Task: estimate the PET-OMAD-S (machine-learned potential) result for rhombohedral AuScO2 (R-3m) (remark: without LO-TO splitting).
Answer: highest Γ-point phonon frequency 652 cm^-1

Task: estimate the r²SCAN result for hexagonal LiMg7 (P-6m2) ((0001)-plane biaxial strain: +1%).
Answer: electronic density of states near the Fermi level (within about 0.2 eV) 0.342 states/eV per atom, energy difference ΔE with respect to the unstrained lattice 1.277 meV atom⁻¹ and half-trace of the in-plane stress tensor (compression negative) 0.910 GPa

Q: What does rVV10 give for an ultrathin sheet of GeSc2Se2Te2?
A: The ΔHf is -0.92 eV per atom.

Q: What does HSE06@PBE give for Sn2Ge2SeTe3 (Pm) (-0.75% uniaxial strain along [100])?
A: The theoretical bandgap is 0.44 eV.

Task: estimate the PBEsol result for trigonal ordered ZnS0.5Se0.5 (P3m1) ((0001)-plane biaxial strain: +2%).
Answer: lattice parameter a 3.956 Å, unit-cell edge length c 25.12 Å, density 4.716 g/cm^3, nearest-neighbor distance averaged over all atoms 2.372 Å, shortest center-to-vertex distance in the S coordination polyhedron 2.320 Å and largest S–ligand distance in the first coordination shell 2.386 Å

Task: estimate the HSE06 result for cubic BaSnO3 (Pm-3m).
Answer: theoretical bandgap 2.57 eV
In the lab, it shows a band gap of 2.99 eV (cubic perovskite, single crystal, 300 K, optical absorption).

Task: estimate the PBEsol result for orthorhombic MnCoNi2 (Pmmm) (ε_[001] = +1%, uniaxial).
Answer: electronic density of states near the Fermi level (within about 0.4 eV) 1.269 states/eV per atom, largest on-site spin moment 2.763 Bohr magnetons, energy difference ΔE with respect to the unstrained lattice 0.871 meV atom⁻¹ and longitudinal stress in uniaxial tension (+) or compression (−) 2.692 GPa

Q: What does PBEsol give for AgCrO2 (C2/m) (-2% biaxial strain in the (100) plane)?
A: The largest on-site spin moment is 2.641 Bohr magnetons, the energy difference ΔE with respect to the unstrained lattice is 7.621 meV atom⁻¹ and the half-trace of the in-plane stress tensor (compression negative) is -5.137 GPa.

Task: estimate the LDA result for tetragonal ordered Na0.5Li0.5I3O8 (P-4) ((100)-plane biaxial strain: +1.6%) (remark: doubtful: the cells may differ in a second way, such as a distortion that only some of them made, so their differences needn't come from the stated change).
Answer: me* 1.26 m0

Q: What does PBE give for rhombohedral ordered GaP0.25As0.75 (R3m) ((0001)-plane biaxial strain: -0.5%)?
A: The theoretical direct band gap is 0.453 eV.
In experiments on GaP0.25As0.75 (alloy, F-43m), the band gap is 1.72 eV (film, photoluminescence).

Task: estimate the EAM (force field) result for Fe3CoPt4Ag4 (Pmm2).
Answer: lowest zone-center optical phonon frequency (negative if imaginary) 60.60 cm^-1

Task: estimate the r²SCAN result for Ti3InN4 (Pm-3m) (remark: doubtful).
Answer: arithmetic mean of the Voigt and Reuss shear moduli 148.3 GPa

Q: What does PET-MAD-S 1.6 (machine-learned potential) give for La3Tl (Pm-3m) (+0.5% biaxial strain in the (001) plane)?
A: The energy difference ΔE with respect to the unstrained lattice is -0.045 meV atom⁻¹ and the half-trace of the in-plane stress tensor (compression negative) is 0.038 GPa.

Task: estimate the SCAN result for monoclinic LiAgP2Se6 (C2).
Answer: theoretical direct band gap 1.140 eV

Task: estimate the PBEsol result for Sn2Pb3SeTe4 (Cm).
Answer: density 7.628 g/cm^3, nearest-neighbor distance averaged over all atoms 3.078 Å, lattice parameter a 23.17 Å, lattice parameter b 4.458 Å, unit-cell edge length c 6.340 Å and β (conventional cell) 105.6 deg

Task: estimate the PBE result for monoclinic CSi7 (Pm).
Answer: V/N 17.4 Å³/atom